r2SCAN+rVV10 run on CsZn2(BO3)Cl2 (space group R32, #155) finished: net magnetization = 0.0 μ_B/atom
PBE run on GaSCl (space group I41md, #109) finished: net magnetization = 0.0 μ_B/atom
r2SCAN run on KBaRuO4 (space group I4mm, #107) finished: net magnetization = 0.0 μ_B/atom
r2SCAN run on TaMnFe2 (space group Fm-3m, #225) finished: net magnetization = 1.4 μ_B/atom
r2SCAN+rVV10 run on chromic fluoride (CrF3) (space group R-3c, #167) finished: net magnetization = 0.0 μ_B/atom
r2SCAN+rVV10 run on BaTa2Se4 (space group Cmm2, #35) finished: net magnetization = 0.0 μ_B/atom
r2SCAN run on half-Heusler HfIrAs finished: net magnetization = 0.0 μ_B/atom
r2SCAN run on wurtzite BeO (space group P63mc) finished: net magnetization = 0.0 μ_B/atom
r2SCAN+rVV10 run on Be2P2O7 (space group C2/m) finished: net magnetization = 0.0 μ_B/atom
r2SCAN+rVV10 run on K2AsO2(N3) (space group Ama2) finished: net magnetization = 0.0 μ_B/atom
r2SCAN run on Sc2Pb (space group I4/mmm) finished: net magnetization = 0.2 μ_B/atom
PBE run on γ-nitrate of potash finished: net magnetization = 0.0 μ_B/atom
r2SCAN run on ThRu2B2 (space group Fddd, #70) finished: net magnetization = 0.0 μ_B/atom
r2SCAN+rVV10 run on Na2CuCl2F2 (space group I4/mmm, #139) (remark: the magnetic order is undecided) finished: net magnetization = 0.1 μ_B/atom
r2SCAN run on RbCaPd4Tl2 (space group P2/m, #10) finished: net magnetization = 0.0 μ_B/atom
PBE run on LiNi2F5 (space group P-1, #2) finished: net magnetization = 0.2 μ_B/atom
r2SCAN+rVV10 run on CaHSBr (space group P63mc, #186) finished: net magnetization = 0.0 μ_B/atom
r2SCAN run on hexagonal dicobalt germanide (space group P63/mmc, #194) finished: net magnetization = 0.0 μ_B/atom
r2SCAN run on Mn2RhGe (space group P4/mmm, #123) finished: net magnetization = 0.0 μ_B/atom
r2SCAN run on Zn3HfTaN5 (space group P21, #4) finished: net magnetization = 0.0 μ_B/atom
r2SCAN+rVV10 run on Gd2CCl2 (space group P3m1, #156) finished: net magnetization = 0.0 μ_B/atom
r2SCAN+rVV10 run on MnNi3N (space group Pmmm, #47) finished: net magnetization = 0.0 μ_B/atom
r2SCAN run on KLu2F7 (space group Cmmm, #65) finished: net magnetization = 0.0 μ_B/atom
r2SCAN run on TlHgF3 (space group R3c, #161) finished: net magnetization = 0.0 μ_B/atom
r2SCAN+rVV10 run on MgCdTe2 (space group R3m) finished: net magnetization = 0.0 μ_B/atom
HSE06 run on Rb2AgTaS4 (space group Fddd, #70) finished: net magnetization = 0.0 μ_B/atom
PBE run on HoIrAl (space group Pnma) (remark: 4f moments left out) finished: net magnetization = 0.0 μ_B/atom
r2SCAN+U run on LiNi2MnO4 (space group Cmce, #64) finished: net magnetization = 0.5 μ_B/atom
r2SCAN run on MnCr2S4 (space group C2/m) finished: net magnetization = 0.0 μ_B/atom [experimental value: MnCr2S4 (Fd-3m): saturation moment per atom 0.1857 μB (powder, 4.2 K, magnetisation)]
HSEsol run on K2MgZnP2 (space group P-4m2, #115) finished: net magnetization = 0.0 μ_B/atom
r2SCAN run on Cs3CuCoO4 (space group Immm, #71) finished: net magnetization = 0.0 μ_B/atom
r2SCAN run on Pd2F5 (space group C2) finished: net magnetization = 0.0 μ_B/atom